Calculations on FeB4 (space group Immm) with PET-OMat-S (machine-learned potential) (remark: without LO-TO splitting) yield a highest zone-center phonon of 942 cm-1. Calculations on BeNaAgSiSe4 (space group I-4) with r²SCAN yield a lowest optical phonon at the zone centre (negative if imaginary) of 41.77 cm⁻¹, a mean electronic relative permittivity of 5.894, a long-wavelength refractive index (mean over directions) of 2.428 and a birefringence (extraordinary less ordinary index) of -0.126. Calculations on trigonal TiO$_{2}$ (space group P-3m1) with HSEsol yield a computed band gap of 4.08 eV. When TiO2 (phase not stated) is measured, the band gap is 3.2 eV (bulk). Calculations on cubic Cs$_{3}$SeO$_{4}$H (space group P-43m) with r²SCAN+D4 yield a volume of 25.0 Å³/atom. Calculations on Ca2CN2Cl2 (space group C2/m) with N12 (remark: without LO-TO splitting) yield a highest zone-center phonon of 2134 cm-1. Calculations on orthorhombic MoTiV$_{2}$Si$_{4}$ (space group Pmm2) with PBEsol yield an elastic Debye temperature of 388.4 K. With r²SCAN+D3(BJ)-ATM, we obtain for monoclinic TaAgO$_{3}$ (space group C2/m) a static dielectric constant of 17.1. Measurements on TaAgO3 (R3c) find a static permittivity of 150 (powder, dielectric measurement at 1 MHz). With HSE06, we obtain for CuAu-ordered GaCuS$_{2}$ (space group P-4m2) a computed band gap of 1.74 eV. In experiments on GaCuS2 (I-42d), the band gap is 2.33 eV.